Computed values

* TiNbSe2Te2 [Pm], I substituting for Se (next to 1 Nb and 2 Ti), 1 in 8: PBE+D3(BJ) density of states within about 0.4 eV of the Fermi level 0.575 states/eV per atom
* indium gallium sulfide InGaS3 [Cm]: PBEsol (remark: doubtful: it includes the strain energy of another functional's geometry) formation energy -0.6 eV per atom
* copper oxide CuO [P4_2/mmc], (1 0 1) face, thickness t = 5.0 Å: PBEsol density of states within about 0.2 eV of the Fermi level 0.666 states/eV per atom
* Zr2NbC2N [P-3m1]: PBEsol density of states within about 0.2 eV of the Fermi level 0.267 states/eV per atom, shear modulus (Hill average) 187.5 GPa, Young's modulus (Hill average) 457.0 GPa, elastic constant C11 507.7 GPa, elastic constant C12 128.9 GPa, elastic constant C13 170.4 GPa
* ferrite (Fe), (0 0 1) face, thickness t = 4.3 Å: r²SCAN magnetic moment 3.0 μB per atom
* ZnTiAs2S8 [C2], 2D sheet, 1L nanosheet: MACE-MPA-0+D3(BJ) (machine-learned potential) cleavage energy 0.3 J/m²
* Co-Al-Fe compound Co3AlFe2 [P-3m1]: LDA (remark: doubtful: it includes the strain energy of another functional's geometry) formation energy -0.2 eV per atom
* ordered Ga0.5Al0.5As0.25P0.75 [Fmm2]: r²SCAN shear modulus (Hill average) 52.24 GPa, Young's modulus (Hill average) 130.1 GPa, energy of mixing from GaAlAs2 and GaAlP2 in the P-4m2 structure 3.706 meV/atom, Poisson's ratio (Hill average) 0.245, Vickers hardness (empirical estimate) 7.889 GPa, longitudinal speed of sound in a polycrystal 6.584 km/s
* zinc blende GaP: PBE volume 21 Å³ per atom; vs experiment: volume = 20.24 Å³/atom (diffraction)
* iron cobalt nickel boride FeCoNi2B2 [Fmm2], (1 1 0) face, thickness t = 7.2 Å: PBEsol surface energy 2.9 J/m²
* VOCl, S substituting for Cl in a sheet, 25% S: r²SCAN density of states within about 0.4 eV of the Fermi level 0.385 states/eV per atom, spin polarisation near the Fermi level 99.99 %, net spin moment of the cell 7 μB, largest spin moment on one atom 1.761 μB
* Ta-Re compound TaRe2 [I4/mmm], (1 1 0) face, thickness t = 8.9 Å: PBE work function 4.9 eV
* wurtzite AlN (10-10) surface [P6_3mc], thickness t = 8.1 Å: PBE calculated smallest direct gap 2.587 eV; vs experiment: bulk AlN (2H, P63mc): band gap = 6.2 eV (300 K)
* ordered HfSSe0.5Te0.5 [P3m1], Cl incorporated on the Te sublattice (ClTe), 1 of 4 replaced: r2SCAN+D3(BJ) lattice constant a 3.706 Å, lattice constant c 12.43 Å, mean distance from the doped site to its 3 nearest neighbours 2.644 Å, change in volume per atom -1.756 %
* corundum-type Ti2O3: PBE lattice constant a 5.100 Å, lattice constant c 14.01 Å; vs experiment: a = 5.148, c = 13.63 Å (corundum type)
* Ni-Fe compound NiFe [P4/nmm], (1 1 0) face, thickness t = 3.5 Å: EAM (force field) surface energy 1.9 J/m²
* rhombohedral WS2, 2D sheet, number of layers: 2: PBE+D3(BJ) cleavage energy 0.6 J/m²
* Ag-Cu-Al compound AgCuAl [Imm2], neutral vacant Al site (VAl), 27-atom supercell, elemental reference states: r²SCAN (remark: doubtful: it includes the strain energy of another functional's geometry) formation energy 1.1 eV
* ordered Ga0.4Al0.6P0.8As0.2 (0 1 0) surface [Cm], thickness t = 7.8 Å: PBE calculated band gap 1.2 eV
* cubic InP (1 1 0) surface [F-43m], thickness t = 8.4 Å: PBE+D3(BJ) surface energy 0.8 J/m²; vs experiment: surface energy = 0.86 J/m² (single crystal, (110) face, indentation bend fracture)
* ordered ZrSnS2.5Se1.5, 2D sheet: HSE06 calculated band gap 0.4 eV
* Ga4TeSe3 [P3m1], neutral Ga interstitial, 32-atom cell, from the pure elements: r2SCAN+D4 (remark: doubtful: it includes the strain energy of another functional's geometry) formation energy 2.0 eV
* Ru-Ir compound RuIr [Pmmn], (0 0 1) face, thickness t = 4.7 Å: rev-vdW-DF2 work function 5.2 eV
* ordered Sn0.25Ge0.75 (11-20) surface [P3m1], 10.4 Å thick hydrogen-passivated film: PBEsol distance between the film's outermost nuclei other than H 8.522 Å, shortest distance between two atoms other than H 2.452 Å